Calculated properties

PET-OMat-S (machine-learned potential) run on ordered Mg0.8Zn0.2Se in R3m, No. 160 finished: B0 = 46 GPa
MS-PBEl run on CaHgBr2 in R-3m, (11-20) surface, 6.2 Å film finished: ionization potential = 5.35 eV
HSE06 hybrid DFT run on TiNiSi-type MnCoGe, (010) slab, 5.6 Å slab (remark: doubtful) finished: electronic DOS in a window of about ±0.2 eV centered on the Fermi energy = 0.223 states/eV per atom, spin polarisation near the Fermi level = 18.01 %
r2SCAN meta-GGA run on D022 VAl3 in I4/mmm, No. 139, palladium-for-vanadium substitution, site fraction 1/9 finished: electronic DOS in a window of about ±0.4 eV centered on the Fermi energy = 0.247 states/eV per atom
r2SCAN+rVV10 run on gamma-InSe in R3m, Cr substituting for Se (site 2 of 2), 1 in 14 finished: computed widest band gap in the vicinity of the Fermi level = 0.246 eV, computed HOMO-LUMO gap = 0.000 eV; vs expt.: undoped InSe (γ, R3m): band gap 1.25 eV (single crystal, 298 K, PL peak energy, exfoliated multilayer flake about 20 nm thick, photoluminescence)
MS-PBEl run on Rb2TiCl4Br2 in I4/mmm, No. 139 (remark: doubtful) finished: electron effective mass m* = 2.80 m_e
PBEsol+D3(BJ) run on AlIn2B3P3Sb3 in P31m, No. 157 finished: heat of formation = 0.09 eV atom⁻¹
r2SCAN meta-GGA run on Hf2Co2Au in P4/mbm, No. 127, (101) slab, 10.2 Å slab finished: mean NN distance = 2.516 Å, film thickness (nucleus to nucleus) = 9.299 Å, separation of the closest pair of atoms = 2.384 Å
r2SCAN meta-GGA run on Mo2C in Pnnm, No. 58, (010) slab, 10.4 Å slab finished: surface energy γ = 3.11 J/m²
GGA-PBEsol run on TiWSi4 in C2/m, (001) surface, 14.1 Å film finished: workfunction = 4.66 eV
r2SCAN+D3(BJ) run on rhombohedral Bi2Te3, nanosheet, 3-layer slab finished: E_vac − E_CBM = 4.39 eV; vs expt.: Bi2Te3 (R-3m): electron affinity 5.2 eV
r2SCAN meta-GGA run on Mg2SiO4 in P-3m1, Ag substituting for Si, 1 in 4 finished: cell spin magnetic moment = 0.999 μB, maximum site-projected spin moment = 0.629 μB
r2SCAN meta-GGA run on RuWO5 in Pmma, No. 51, neutral oxygen vacancy defect (next to 2 Ru), 28-site supercell, all Δμ = 0 relative to the elemental phases finished: formation energy E_f = 3.66 eV
GW (G0W0 from r2SCAN) run on β-Ga2O3, rhodium-for-gallium substitution (6-fold site), site fraction 1/12 finished: computed widest band gap in the vicinity of the Fermi level = 3.132 eV, computed HOMO-LUMO gap = 3.132 eV; vs expt.: undoped Ga2O3 (β, C2/m): band gap 4.7 eV
r2SCAN meta-GGA run on MgY2Te4 in C2/m, No. 12 finished: computed direct band gap = 1.432 eV
HSE06 hybrid DFT run on Ga3AlN3P in Pm, neutral Ga vacancy (site 3 of 3), 32-atom cell, from the pure elements (remark: doubtful: it includes the strain energy of another functional's geometry) finished: formation energy E_f = 2.24 eV
r2SCAN+rVV10 run on PtVMoSe6 in Cm, No. 8, nanosheet, 2-layer slab finished: workfunction = 5.67 eV
BEEF-vdW run on MnRh4NiGa2 in P4/mmm, No. 123, neutral nickel vacancy defect, cell size N_atoms = 32 finished: electronic DOS in a window of about ±0.4 eV centered on the Fermi energy = 0.780 states/eV per atom, spin polarisation near the Fermi level = 15.56 %, cell spin magnetic moment = 21.31 μB, maximum site-projected spin moment = 3.416 μB
HSE06 hybrid DFT run on L10 VIr, platinum-for-iridium substitution, site fraction 1/16 (remark: doubtful: the cells may differ in a second way, such as a distortion that only some of them made, so their differences needn't come from the stated change) finished: electronic DOS in a window of about ±0.4 eV centered on the Fermi energy = 0.605 states/eV per atom
rev-vdW-DF2 run on NbW3S2Se6 in Imm2, neutral Se vacancy (site 1 of 3), 24-atom cell, from the pure elements (remark: doubtful: it includes the strain energy of another functional's geometry) finished: formation energy E_f = 2.62 eV
HSEsol run on LaZr2Ir2 in I4/mmm finished: electronic DOS in a window of about ±0.4 eV centered on the Fermi energy = 0.641 states/eV per atom
MACE-MPA-0 (machine-learned potential) run on MnZrS3 in P21/m, No. 11, (100) slab, 13.9 Å slab finished: surface energy γ = 0.47 J/m²
AM05 run on LiO in C2/m, No. 12 finished: average volume per atom = 9.2 Å³/atom; vs expt.: LiO (P63/mmc): volume 8.37 Å³/atom (diffraction)
HSE06 hybrid DFT run on SrPd2InSi in P4/nmm, neutral Pd-on-In antisite, 30-atom cell finished: electronic DOS in a window of about ±0.4 eV centered on the Fermi energy = 0.420 states/eV per atom